Computed values

When Ag<sub>2</sub>CuGeS<sub>4</sub> (I-4, tetragonal) is calculated with PET-OMat-S (machine-learned potential), the energy of formation is -0.24 eV per atom. We ran DFT-LDA on YLuO<sub>2</sub>H<sub>2</sub> (P-4m2, tetragonal) and found that its energy of formation is -2.57 eV per atom. When CaNi<sub>4</sub>S<sub>2</sub>O<sub>6</sub> (P-3m1, trigonal) is calculated with HSE, the energy of formation is -1.01 eV per atom. When Pt<sub>5</sub>In (P-62m, hexagonal) is calculated with HSE, the energy of formation is -0.29 eV per atom. When ZnNbCu<sub>4</sub> (F-43m, cubic) is calculated with r²SCAN-L, the energy of formation is 0.10 eV per atom. When Au<sub>4</sub>Al<sub>3</sub> (I4/mmm, tetragonal) is calculated with r²SCAN, the energy of formation is -0.36 eV per atom. Measurements on Cu3Sb (phase not stated) find a formation enthalpy of -2.5 kcal/mol (298 K). We ran MS-PBEl on Cu<sub>3</sub>Sb (copper(I) antimonide) (I4/mmm, tetragonal) and found that its energy of formation is 0.07 eV per atom. When BaSnF4 (P4/mmm, no. 123) is calculated with DFT-LDA (remark: doubtful: it includes the strain energy of another functional's geometry), the energy of formation is -3.25 eV per atom. We ran HSE on ZnCd<sub>4</sub>S<sub>2</sub>Te<sub>3</sub> (R3m, rhombohedral) and found that its energy of formation is -0.65 eV per atom. We ran r²SCAN on Y<sub>4</sub>Te<sub>3</sub>Se<sub>3</sub>S (C2, monoclinic) and found that its energy of formation is -1.88 eV per atom. When ZnCdSn<sub>2</sub>P<sub>3</sub>Sb (P1, triclinic) is calculated with DFT-LDA, the energy of formation is -0.07 eV per atom. We ran rev-vdW-DF2 on Ti<sub>2</sub>RhPtGe<sub>2</sub> (P-6m2, hexagonal) and found that its energy of formation is -0.73 eV per atom. We ran PET-MAD-S 1.6 (machine-learned potential) on Ti<sub>2</sub>MoAlN<sub>2</sub> (Imm2, orthorhombic) and found that its energy of formation is -0.96 eV per atom. When InGa<sub>2</sub>AlP<sub>4</sub> (I-4, tetragonal) is calculated with MS-B86bl, the energy of formation is -0.41 eV per atom. When Sn<sub>2</sub>S<sub>2</sub>SeTe (P3m1, trigonal) is calculated with HSE (remark: doubtful: it includes the strain energy of another functional's geometry), the energy of formation is -0.27 eV per atom. In experiments on Si3N4 (Fd-3m), the formation enthalpy is -776 kJ/mol, or -1.149 eV/atom (powder, oxide melt drop solution calorimetry). When gamma-Si3N4 (Fd-3m) is calculated with SCAN, the energy of formation is -1.19 eV per atom. We ran r²SCAN+D3(BJ)-ATM+SOC on BaSrAlGe (Amm2) and found that its energy of formation is -0.51 eV per atom. We ran SCAN+rVV10 on Pb<sub>3</sub>Bi<sub>2</sub>Te<sub>6</sub> (R-3m, rhombohedral) and found that its energy of formation is -0.27 eV per atom. We ran r²SCAN+D3(BJ)-ATM on NbTaV (Imma, orthorhombic) and found that its energy of formation is 0.07 eV per atom. We ran HSE on Sn2Ge2SeTe3 (R3m) (remark: doubtful: it includes the strain energy of another functional's geometry) and found that its energy of formation is -0.18 eV per atom. When NiP2 (C2/c) is measured, the formation enthalpy is -129.3 kJ/mol, or -0.4467 eV/atom (298 K, relative to white phosphorus). We ran GGA-PBEsol on NiP<sub>2</sub> (nickel diphosphide) (P2<sub>1</sub>/c, monoclinic) and found that its energy of formation is -0.37 eV per atom. When Mg2Si2PSb2As (C2) is calculated with HSE, the energy of formation is -0.24 eV per atom. When Sc<sub>2</sub>InAl<sub>2</sub>N<sub>5</sub> (I4mm, tetragonal) is calculated with HSE, the energy of formation is -1.14 eV per atom. When TiIn (Pmma) is calculated with SevenNet-0 (machine-learned potential), the energy of formation is -0.15 eV per atom. We ran r²SCAN+rVV10 on MgHfN<sub>2</sub> (I4<sub>1</sub>/amd, tetragonal) and found that its energy of formation is -1.74 eV per atom. When AgIn<sub>5</sub>S<sub>4</sub>Se<sub>4</sub> (P-42m, tetragonal) is calculated with MS2 (remark: doubtful: it includes the strain energy of another functional's geometry), the energy of formation is -0.53 eV per atom. When Pb<sub>2</sub>HfGeN<sub>4</sub> (Cm, monoclinic) is calculated with GGA-PBEsol (remark: doubtful: two programs disagree under PBEsol), the energy of formation is -0.32 eV per atom. We ran PET-OMAD-S (machine-learned potential) on Cs<sub>2</sub>PdSe<sub>2</sub> (Immm, orthorhombic) and found that its energy of formation is -0.92 eV per atom. When Zr<sub>5</sub>Ir (Cmmm, orthorhombic) is calculated with PET-OMat-S (machine-learned potential), the energy of formation is -0.25 eV per atom. When HfSi<sub>5</sub>C<sub>6</sub> (R3, rhombohedral) is calculated with GGA-PBEsol, the energy of formation is -0.16 eV per atom. We ran HSE06+D3(BJ) on ordered GeS<sub>1.25</sub>Se<sub>0.75</sub> (Pm, monoclinic) and found that its energy of formation is -0.32 eV per atom. We ran GGA-PBEsol on Ba4Tl3InBiAs3 (Cm) and found that its energy of formation is -0.70 eV per atom.